We ran Boltzmann equation in the hybrid HSE06 on ErZn3P3 (P63/mmc) and found that its proportion of lattice thermal conductivity due to interband phonon tunnelling at room temperature (Boltzmann transport, HSE06) is 5.31 %, its κ_ph anisotropy ratio (max/min, 300 K, HSE06-BTE) is 4.50, its lattice thermal conductivity along the least conductive direction at room temperature (BTE, HSE06) is 1.09 W/m-K, its average phonon linewidth-to-frequency ratio at room temperature from the Boltzmann transport equation with HSE06 is 4.16 % and its orientation-averaged phonon thermal conductivity at room temperature calculated with the HSE06 hybrid functional is 3.63 W/m-K.
When monoclinic Ce1 Cl1 O4 V1 (No. 12) is calculated with Boltzmann equation in the hybrid HSE06, the proportion of lattice thermal conductivity due to interband phonon tunnelling at room temperature (Boltzmann transport, HSE06) is 14.76 %, the κ_ph anisotropy ratio (max/min, 300 K, HSE06-BTE) is 1.27, the lattice thermal conductivity along the least conductive direction at room temperature (BTE, HSE06) is 2.47 W/m-K, the average phonon linewidth-to-frequency ratio at room temperature from the Boltzmann transport equation with HSE06 is 3.28 %, the orientationally averaged κ_ph at room temperature from the BTE with HSE06 force constants is 2.80 W/m-K and the average lattice thermal conductivity at room temperature for a grain size of 50 nm (HSE06) is 2.1 W/m-K.
When rhombohedral Ba4 O6 Pd1 (No. 167) is calculated with Boltzmann equation in the hybrid HSE06, the proportion of lattice thermal conductivity due to interband phonon tunnelling at room temperature (Boltzmann transport, HSE06) is 12.42 %, the κ_ph anisotropy ratio (max/min, 300 K, HSE06-BTE) is 1.24, the lattice thermal conductivity along the least conductive direction at room temperature (BTE, HSE06) is 2.48 W/m-K, the average phonon linewidth-to-frequency ratio at room temperature from the Boltzmann transport equation with HSE06 is 2.41 % and the orientation-averaged phonon thermal conductivity at room temperature calculated with the HSE06 hybrid functional is 2.68 W/m-K.
We ran Boltzmann equation in the hybrid HSE06 on monoclinic Cu2 Se2 Sn1 Te2 Zn1 (No. 5) and found that its proportion of lattice thermal conductivity due to interband phonon tunnelling at room temperature (Boltzmann transport, HSE06) is 1.90 %, its HSE06 anisotropy ratio (max/min) of the lattice thermal conductivity at room temperature is 1.14, its smallest principal value of the lattice thermal conductivity tensor at room temperature (HSE06) is 4.91 W/m-K, its mean fractional phonon linewidth ⟨Γ/ω⟩ at room temperature from HSE06 is 2.1 % and its orientationally averaged κ_ph at room temperature from the BTE with HSE06 force constants is 5.35 W/m-K.
We ran Boltzmann equation in the hybrid HSE06 on orthorhombic O4 Rh2 Sr1 (No. 62) and found that its proportion of lattice thermal conductivity due to interband phonon tunnelling at room temperature (Boltzmann transport, HSE06) is 1.27 %, its κ_ph anisotropy ratio (max/min, 300 K, HSE06-BTE) is 3.56, its lattice thermal conductivity along the least conductive direction at room temperature (BTE, HSE06) is 14.10 W/m-K, its average phonon linewidth-to-frequency ratio at room temperature from the Boltzmann transport equation with HSE06 is 0.61 % and its orientation-averaged phonon thermal conductivity at room temperature calculated with the HSE06 hybrid functional is 26.4 W/m-K.
We ran Boltzmann equation in the hybrid HSE06 on orthorhombic Al1 N1 O1 Zn1 (No. 26) and found that its proportion of lattice thermal conductivity due to interband phonon tunnelling at room temperature (Boltzmann transport, HSE06) is 0.62 %, its κ_ph anisotropy ratio (max/min, 300 K, HSE06-BTE) is 1.31, its lattice thermal conductivity along the least conductive direction at room temperature (BTE, HSE06) is 22.86 W/m-K, its average phonon linewidth-to-frequency ratio at room temperature from the Boltzmann transport equation with HSE06 is 1.04 % and its orientation-averaged phonon thermal conductivity at room temperature calculated with the HSE06 hybrid functional is 26.5 W/m-K.
We ran Boltzmann equation in the hybrid HSE06 on tetragonal Al1 In1 P2 (No. 115) and found that its proportion of lattice thermal conductivity due to interband phonon tunnelling at room temperature (Boltzmann transport, HSE06) is 0.15 %, its κ_ph anisotropy ratio (max/min, 300 K, HSE06-BTE) is 1.45, its smallest principal value of the lattice thermal conductivity tensor at room temperature (HSE06) is 30.3 W/m-K, its average phonon linewidth-to-frequency ratio at room temperature from the Boltzmann transport equation with HSE06 is 0.54 % and its orientationally averaged κ_ph at room temperature from the BTE with HSE06 force constants is 39.47 W/m-K.
When tetragonal Ag1 Al1 Cd2 S4 (No. 121) is calculated with Boltzmann equation in the hybrid HSE06, the proportion of lattice thermal conductivity due to interband phonon tunnelling at room temperature (Boltzmann transport, HSE06) is 3.09 %, the κ_ph anisotropy ratio (max/min, 300 K, HSE06-BTE) is 1.06, the lattice thermal conductivity along the least conductive direction at room temperature (BTE, HSE06) is 2.79 W/m-K, the average phonon linewidth-to-frequency ratio at room temperature from the Boltzmann transport equation with HSE06 is 2.51 % and the orientation-averaged phonon thermal conductivity at room temperature calculated with the HSE06 hybrid functional is 2.9 W/m-K.
When rhombohedral Sc2 Si1 Te1 (No. 166) is calculated with Boltzmann equation in the hybrid HSE06, the proportion of lattice thermal conductivity due to interband phonon tunnelling at room temperature (Boltzmann transport, HSE06) is 0.86 % and the average phonon linewidth-to-frequency ratio at room temperature from the Boltzmann transport equation with HSE06 is 0.82 %.
We ran Boltzmann equation in the hybrid HSE06 on NdScO3 (Pnma) and found that its proportion of lattice thermal conductivity due to interband phonon tunnelling at room temperature (Boltzmann transport, HSE06) is 8.34 %, its κ_ph anisotropy ratio (max/min, 300 K, HSE06-BTE) is 1.17, its lattice thermal conductivity along the least conductive direction at room temperature (BTE, HSE06) is 4.69 W/m-K, its average phonon linewidth-to-frequency ratio at room temperature from the Boltzmann transport equation with HSE06 is 2.60 % and its orientation-averaged phonon thermal conductivity at room temperature calculated with the HSE06 hybrid functional is 4.96 W/m-K.
We ran Boltzmann equation in the hybrid HSE06 on rhombohedral O6 Sr4 Zr1 (No. 167) and found that its proportion of lattice thermal conductivity due to interband phonon tunnelling at room temperature (Boltzmann transport, HSE06) is 21.06 %, its HSE06 anisotropy ratio (max/min) of the lattice thermal conductivity at room temperature is 1.77, its smallest principal value of the lattice thermal conductivity tensor at room temperature (HSE06) is 2.04 W/m-K, its mean fractional phonon linewidth ⟨Γ/ω⟩ at room temperature from HSE06 is 3.3 % and its orientationally averaged κ_ph at room temperature from the BTE with HSE06 force constants is 2.57 W/m-K.
We ran Boltzmann equation in the hybrid HSE06 on rhombohedral Au1 Lu1 O2 (No. 166) and found that its proportion of lattice thermal conductivity due to interband phonon tunnelling at room temperature (Boltzmann transport, HSE06) is 0.57 %, its HSE06 anisotropy ratio (max/min) of the lattice thermal conductivity at room temperature is 1.48, its smallest principal value of the lattice thermal conductivity tensor at room temperature (HSE06) is 13.58 W/m-K, its mean fractional phonon linewidth ⟨Γ/ω⟩ at room temperature from HSE06 is 1.4 % and its orientationally averaged κ_ph at room temperature from the BTE with HSE06 force constants is 15.77 W/m-K.
We ran Boltzmann equation in the hybrid HSE06+D3 on rhombohedral Bi1 Gd1 Te3 (No. 160) and found that its proportion of lattice thermal conductivity due to interband phonon tunnelling at room temperature (Boltzmann transport, HSE06) is 2.14 % and its mean fractional phonon linewidth ⟨Γ/ω⟩ at room temperature from HSE06 is 1.3 %.
We ran Boltzmann equation in the hybrid HSE06 on tetragonal Mg2 N2 Zn1 (No. 139) and found that its proportion of lattice thermal conductivity due to interband phonon tunnelling at room temperature (Boltzmann transport, HSE06) is 0.32 %, its κ_ph anisotropy ratio (max/min, 300 K, HSE06-BTE) is 1.03, its smallest principal value of the lattice thermal conductivity tensor at room temperature (HSE06) is 46.3 W/m-K, its average phonon linewidth-to-frequency ratio at room temperature from the Boltzmann transport equation with HSE06 is 0.67 % and its orientationally averaged κ_ph at room temperature from the BTE with HSE06 force constants is 47.29 W/m-K.
When orthorhombic Ca1 Si1 Sr1 (No. 62) is calculated with Boltzmann equation in the hybrid HSE06, the proportion of lattice thermal conductivity due to interband phonon tunnelling at room temperature (Boltzmann transport, HSE06) is 6.01 %, the κ_ph anisotropy ratio (max/min, 300 K, HSE06-BTE) is 1.08, the lattice thermal conductivity along the least conductive direction at room temperature (BTE, HSE06) is 2.31 W/m-K, the mean fractional phonon linewidth ⟨Γ/ω⟩ at room temperature from HSE06 is 1.7 % and the orientationally averaged κ_ph at room temperature from the BTE with HSE06 force constants is 2.41 W/m-K.
We ran Boltzmann equation in the hybrid HSE06 on cubic Ba3 O12 Ta4 (No. 229) and found that its proportion of lattice thermal conductivity due to interband phonon tunnelling at room temperature (Boltzmann transport, HSE06) is 5.47 % and its average phonon linewidth-to-frequency ratio at room temperature from the Boltzmann transport equation with HSE06 is 1.17 %.
We ran Boltzmann equation in the hybrid HSE06 on rhombohedral Cd1 Mg4 S5 (No. 160) and found that its proportion of lattice thermal conductivity due to interband phonon tunnelling at room temperature (Boltzmann transport, HSE06) is 0.94 %, its κ_ph anisotropy ratio (max/min, 300 K, HSE06-BTE) is 3.51, its lattice thermal conductivity along the least conductive direction at room temperature (BTE, HSE06) is 5.51 W/m-K, its average phonon linewidth-to-frequency ratio at room temperature from the Boltzmann transport equation with HSE06 is 0.84 %, its orientationally averaged κ_ph at room temperature from the BTE with HSE06 force constants is 14.73 W/m-K and its average lattice thermal conductivity at room temperature for a grain size of 20 nm (HSE06) is 4.71 W/m-K.
When orthorhombic Ga2 Ru1 (No. 70) is calculated with Boltzmann equation in the hybrid HSE06, the proportion of lattice thermal conductivity due to interband phonon tunnelling at room temperature (Boltzmann transport, HSE06) is 3.70 %, the κ_ph anisotropy ratio (max/min, 300 K, HSE06-BTE) is 1.71, the lattice thermal conductivity along the least conductive direction at room temperature (BTE, HSE06) is 6.31 W/m-K, the average phonon linewidth-to-frequency ratio at room temperature from the Boltzmann transport equation with HSE06 is 1.09 %, the orientationally averaged κ_ph at room temperature from the BTE with HSE06 force constants is 7.87 W/m-K and the average lattice thermal conductivity at room temperature for a grain size of 20 nm (HSE06) is 3.89 W/m-K. When it is measured, the thermal conductivity is 7 W/(m K) (polycrystal, 95% dense, 295 K, laser flash).
When BeCdGe2P4 (I-4) is calculated with Boltzmann equation in the hybrid HSE06, the proportion of lattice thermal conductivity due to interband phonon tunnelling at room temperature (Boltzmann transport, HSE06) is 0.25 %, the HSE06 anisotropy ratio (max/min) of the lattice thermal conductivity at room temperature is 1.17, the smallest principal value of the lattice thermal conductivity tensor at room temperature (HSE06) is 19.47 W/m-K, the mean fractional phonon linewidth ⟨Γ/ω⟩ at room temperature from HSE06 is 0.4 % and the orientationally averaged κ_ph at room temperature from the BTE with HSE06 force constants is 21.72 W/m-K.
We ran Boltzmann equation in the hybrid HSE06 on monoclinic Gd2 Li1 O6 Ru1 (No. 14) and found that its proportion of lattice thermal conductivity due to interband phonon tunnelling at room temperature (Boltzmann transport, HSE06) is 13.39 % and its mean fractional phonon linewidth ⟨Γ/ω⟩ at room temperature from HSE06 is 4.0 %.
We ran Boltzmann equation in the hybrid HSE06 on orthorhombic O5 Sc2 Ti1 (No. 62) and found that its proportion of lattice thermal conductivity due to interband phonon tunnelling at room temperature (Boltzmann transport, HSE06) is 14.96 %, its κ_ph anisotropy ratio (max/min, 300 K, HSE06-BTE) is 1.36, its lattice thermal conductivity along the least conductive direction at room temperature (BTE, HSE06) is 5.38 W/m-K, its average phonon linewidth-to-frequency ratio at room temperature from the Boltzmann transport equation with HSE06 is 2.12 % and its orientation-averaged phonon thermal conductivity at room temperature calculated with the HSE06 hybrid functional is 6.28 W/m-K.
When tetragonal Au2 Cd1 O4 (No. 141) is calculated with Boltzmann equation in the hybrid HSE06, the proportion of lattice thermal conductivity due to interband phonon tunnelling at room temperature (Boltzmann transport, HSE06) is 3.52 %, the κ_ph anisotropy ratio (max/min, 300 K, HSE06-BTE) is 11.22, the lattice thermal conductivity along the least conductive direction at room temperature (BTE, HSE06) is 1.74 W/m-K, the mean fractional phonon linewidth ⟨Γ/ω⟩ at room temperature from HSE06 is 1.6 % and the orientation-averaged phonon thermal conductivity at room temperature calculated with the HSE06 hybrid functional is 13.61 W/m-K.
We ran Boltzmann equation in the hybrid HSE06 on defect chalcopyrite ZnGa2Te4 and found that its proportion of lattice thermal conductivity due to interband phonon tunnelling at room temperature (Boltzmann transport, HSE06) is 0.77 %, its κ_ph anisotropy ratio (max/min, 300 K, HSE06-BTE) is 1.23, its lattice thermal conductivity along the least conductive direction at room temperature (BTE, HSE06) is 4.88 W/m-K, its mean fractional phonon linewidth ⟨Γ/ω⟩ at room temperature from HSE06 is 0.8 % and its orientationally averaged κ_ph at room temperature from the BTE with HSE06 force constants is 5.25 W/m-K.
When monoclinic Ag2 Te3 Zr1 (No. 12) is calculated with Boltzmann equation in the hybrid HSE06, the proportion of lattice thermal conductivity due to interband phonon tunnelling at room temperature (Boltzmann transport, HSE06) is 12.91 %, the κ_ph anisotropy ratio (max/min, 300 K, HSE06-BTE) is 1.75, the lattice thermal conductivity along the least conductive direction at room temperature (BTE, HSE06) is 0.60 W/m-K, the average phonon linewidth-to-frequency ratio at room temperature from the Boltzmann transport equation with HSE06 is 5.11 % and the orientation-averaged phonon thermal conductivity at room temperature calculated with the HSE06 hybrid functional is 0.857 W/m-K.
We ran Boltzmann equation in the hybrid HSE06 on Gd3ScO6 (Cmc21) and found that its proportion of lattice thermal conductivity due to interband phonon tunnelling at room temperature (Boltzmann transport, HSE06) is 12.74 % and its mean fractional phonon linewidth ⟨Γ/ω⟩ at room temperature from HSE06 is 2.8 %.
When tetragonal Be1 Ge2 N4 Zn1 (No. 82) is calculated with Boltzmann equation in the hybrid HSE06, the proportion of lattice thermal conductivity due to interband phonon tunnelling at room temperature (Boltzmann transport, HSE06) is 0.00 %, the κ_ph anisotropy ratio (max/min, 300 K, HSE06-BTE) is 1.22, the lattice thermal conductivity along the least conductive direction at room temperature (BTE, HSE06) is 48.50 W/m-K, the average phonon linewidth-to-frequency ratio at room temperature from the Boltzmann transport equation with HSE06 is 0.30 % and the orientation-averaged phonon thermal conductivity at room temperature calculated with the HSE06 hybrid functional is 52.1 W/m-K.
When rhombohedral Al6 Ge5 (No. 167) is calculated with Boltzmann equation in the hybrid HSE06, the proportion of lattice thermal conductivity due to interband phonon tunnelling at room temperature (Boltzmann transport, HSE06) is 4.34 %, the κ_ph anisotropy ratio (max/min, 300 K, HSE06-BTE) is 1.14, the lattice thermal conductivity along the least conductive direction at room temperature (BTE, HSE06) is 6.09 W/m-K, the average phonon linewidth-to-frequency ratio at room temperature from the Boltzmann transport equation with HSE06 is 1.95 %, the orientationally averaged κ_ph at room temperature from the BTE with HSE06 force constants is 6.37 W/m-K and the average lattice thermal conductivity at room temperature for a grain size of 20 nm (HSE06) is 1.5 W/m-K.
We ran Boltzmann equation in the hybrid HSE06 on orthorhombic Bi1 Ga1 Mg2 N4 (No. 31) and found that its proportion of lattice thermal conductivity due to interband phonon tunnelling at room temperature (Boltzmann transport, HSE06) is 0.30 %, its κ_ph anisotropy ratio (max/min, 300 K, HSE06-BTE) is 1.37, its lattice thermal conductivity along the least conductive direction at room temperature (BTE, HSE06) is 40.95 W/m-K, its mean fractional phonon linewidth ⟨Γ/ω⟩ at room temperature from HSE06 is 0.4 % and its orientation-averaged phonon thermal conductivity at room temperature calculated with the HSE06 hybrid functional is 49.01 W/m-K.
We ran Boltzmann equation in the hybrid HSE06 on Hg2ZnTe3 (Cc) and found that its proportion of lattice thermal conductivity due to interband phonon tunnelling at room temperature (Boltzmann transport, HSE06) is 7.23 %, its κ_ph anisotropy ratio (max/min, 300 K, HSE06-BTE) is 1.33, its lattice thermal conductivity along the least conductive direction at room temperature (BTE, HSE06) is 1.02 W/m-K, its mean fractional phonon linewidth ⟨Γ/ω⟩ at room temperature from HSE06 is 4.8 % and its orientationally averaged κ_ph at room temperature from the BTE with HSE06 force constants is 1.18 W/m-K.
When BaSi2B2O8 (Pnma) is calculated with Boltzmann equation in the hybrid HSE06, the proportion of lattice thermal conductivity due to interband phonon tunnelling at room temperature (Boltzmann transport, HSE06) is 13.71 % and the average phonon linewidth-to-frequency ratio at room temperature from the Boltzmann transport equation with HSE06 is 1.29 %.
We ran Boltzmann equation in the hybrid HSE06 on rhombohedral La3 O6 Y1 (No. 148) and found that its proportion of lattice thermal conductivity due to interband phonon tunnelling at room temperature (Boltzmann transport, HSE06) is 6.16 %, its κ_ph anisotropy ratio (max/min, 300 K, HSE06-BTE) is 1.14, its smallest principal value of the lattice thermal conductivity tensor at room temperature (HSE06) is 6.45 W/m-K, its average phonon linewidth-to-frequency ratio at room temperature from the Boltzmann transport equation with HSE06 is 2.33 % and its orientationally averaged κ_ph at room temperature from the BTE with HSE06 force constants is 7.06 W/m-K.
When monoclinic Cs1 O8 Pt4 (No. 12) is calculated with Boltzmann equation in the hybrid HSE06, the proportion of lattice thermal conductivity due to interband phonon tunnelling at room temperature (Boltzmann transport, HSE06) is 1.87 % and the average phonon linewidth-to-frequency ratio at room temperature from the Boltzmann transport equation with HSE06 is 0.73 %.